P14PbZn (Pnma, #62) was studied in r²SCAN, where its K/G equals 1.38, its v_l equals 4.13 km/s, its v_t equals 2.50 km/s, its average acoustic velocity equals 2.77 km/s, its T_D equals 297 K and its minimum lattice thermal conductivity κ_min equals 0.66 W/(m·K).
Within r²SCAN, LaRu2As2 (P4/nmm) is found to have a real part of the relative permittivity at 633 nm of 2.1 and an imaginary part of the dielectric constant at a wavelength of 633 nm of 19.
Within r²SCAN, BaFe2As2 (I4/mmm) is found to have a G-modulus of 36.2 GPa, an E of 90.4 GPa, a Poisson's ratio ν of 0.25, a theoretical density of 6.15 g cm⁻³, a bulk modulus of 60.0 GPa and an elastic anisotropy (universal index) of 0.22. As measured, BaFe2As2 (I4/mmm) has a bulk modulus of 65.7 GPa (tetragonal ThCr2Si2-type, 300 K, high-pressure synchrotron powder XRD).
Ga3Ge2Y3Zn (P-62m, #189) was studied in r²SCAN, where its maximum ρλ over the transport axes equals 29.9 ×10⁻¹⁶ Ω m².
Al2KO6V (C2/c, #15) was studied in r2SCAN shifted to the HSE06 gap, where its n(589 nm) at 13° from the a axis equals 1.80, its n(589 nm) at 35° from c equals 1.81 and its n_b(589 nm) equals 1.83.
Within r²SCAN, Ir2Ni2Ru (Immm, #71) is found to have a net magnetization of 0.27 μ_B/atom.
Within r²SCAN, LaScSe4Y2 (P2/m, #10) is found to have a mean net atomic charge of La from Bader analysis of 1.49 e, a mean net atomic charge of Y from Bader analysis of 1.71 e, a mean net atomic charge of Sc from Bader analysis of 1.56 e and a mean net atomic charge of Se from Bader analysis of -1.61 e.
Within r2SCAN+rVV10, IO3 (P-1, #2) is found to have a G-modulus of 22.3 GPa, an E of 58.0 GPa, a Poisson's ratio ν of 0.30, a theoretical density of 5.42 g cm⁻³, a bulk modulus of 40.8 GPa and an elastic anisotropy (universal index) of 2.6.
GeS4Se4V4 (F-43m, #216) was studied in r²SCAN, where its volume-normalised absorption cross-section of a small spherical particle in water over 400–700 nm equals 8.5 μm²/μm³ and its volume-normalised absorption cross-section of a small spherical particle in water over 700–1350 nm equals 6.6 μm²/μm³.
Within r²SCAN, Sb3SeZr5 (P6_3/mcm, #193) is found to have a real part of the relative permittivity at 633 nm of -4.5 and an imaginary part of the dielectric constant at a wavelength of 633 nm of 15.
Within r2SCAN+rVV10 shifted to the HSE06 gap, C6H16Cl4N2O4Pd (P-1, #2) is found to have a photon energy hν at the 1 per micron onset of direct absorption of 3.72 eV, a computed blueshift of the absorption onset from the bandgap of 0.16 eV, a photon energy hν at the 10 per micron onset of direct absorption of 4.93 eV, an α at 589 nm (direct transitions only) of 0.00 per μm and a maximum theoretical PV efficiency for a 0.5-micrometer-thick absorber (direct absorption only) of 0.4 %.
Within r2SCAN+rVV10, BaCl6Hf (C2/c, #15) is found to have a hole mass along an axis tilted 19° from [101] of 4.7 m0, a hole mass along an axis tilted 15° from [10−1] of 6.4 m0 and a hole mass along the b-axis of 16 m0.
HfIn2Zr (P4/mmm, #123) was studied in r²SCAN, where its interband ε_2 at 0.5 eV equals 31, its interband ε_2 at 0.75 eV equals 19, its interband ε_2 at 1 eV equals 13, its interband ε_2 at 1.25 eV equals 16, its interband ε_2 at 1.5 eV equals 19 and its interband ε_2 at 2 eV equals 17.
Within r²SCAN, Al3CuSi2Zr3 (P-62m, #189) is found to have a G-modulus of 81.4 GPa, an E of 204 GPa, a Poisson's ratio ν of 0.25, a theoretical density of 5.28 g cm⁻³, a bulk modulus of 136 GPa and an elastic anisotropy (universal index) of 0.37.
Within r²SCAN, NbRh2Ta (P4/mmm, #123) is found to have a R(450 nm) of 60 %, a R(550 nm) of 63 %, a R(633 nm) of 57 % and a R(650 nm) of 56 %.
Within r²SCAN, BiPd6Sb2 (P-62m, #189) is found to have a Pd 4d partial density of states at the Fermi level per eV per Pd atom of 0.42, a Bi 6s partial density of states at the Fermi level per eV per Bi atom of 0.12, a Bi 6p partial density of states at the Fermi level per eV per Bi atom of 0.69, a Sb 5s partial density of states at the Fermi level per eV per Sb atom of 0.17 and a Sb 5p partial density of states at the Fermi level per eV per Sb atom of 0.61.